First-principles data

When AgAsO₃ (space group C2/c, #15) (shear strain of +1.8% between the [100] and [010] directions) is calculated with PBE0@PBE, the calculated direct gap E_g,dir is 3.082 eV.
We ran HSE06@PBE on SiSSe (space group P1, #1) and found that its calculated direct gap E_g,dir is 3.580 eV.
We ran LDA on Ge2SeTe (space group Cm) (+1.5% uniaxial strain along [010]) and found that its calculated direct gap E_g,dir is 0.565 eV.
We ran r²SCAN0 on ordered Hg₀.₅Zn₀.₅S₀.₅Se₀.₅ (space group R3m, #160) and found that its calculated direct gap E_g,dir is 1.519 eV.
We ran HSE06 on cotunnite-type ThS₂ and found that its calculated direct gap E_g,dir is 1.859 eV.
We ran r2SCAN on Cs3BrI2 (space group I4/mmm) (-0.75% biaxial strain in the (001) plane) and found that its calculated direct gap E_g,dir is 4.450 eV.
We ran PBE on ordered Ba₀.₅Sr₀.₅TiO₃ (space group Amm2, #38) (at 8 GPa) and found that its calculated direct gap E_g,dir is 2.142 eV. Measurements on Ba0.5Sr0.5TiO3 (alloy, Pm-3m) find a smallest direct gap of 3.96 eV (film, optical transmittance).
When Na2SiBrI5 (space group I4mm) is calculated with B3LYP, the calculated direct gap E_g,dir is 1.381 eV.